hybrid DFT (HSE06) run on Ru2Al3 (space group I4/mmm), -1.5% biaxial strain in the (110) plane (remark: without LO-TO splitting) finished: top optical phonon = 439 cm-1
PET-OMat-S (machine-learned potential) run on calcium platinum silicide CaPt3Si (space group I4mm, no. 107) (remark: without LO-TO splitting) finished: top optical phonon = 448 cm-1
PET-OMat-S (machine-learned potential) run on iron thiochromite (space group C2/m, no. 12), pressure: 6 GPa (remark: without LO-TO splitting) finished: top optical phonon = 420 cm-1; vs experiment: FeCr2S4 (cubic spinel, Fd-3m) at ambient pressure: highest zone-centre phonon = 380 cm⁻¹ (single crystal, FIR reflectivity)
DFT (r2SCAN) run on sodium lithium tin chloride NaLiSn2Cl6 (space group R3, no. 146) (remark: without LO-TO splitting) finished: top optical phonon = 274 cm-1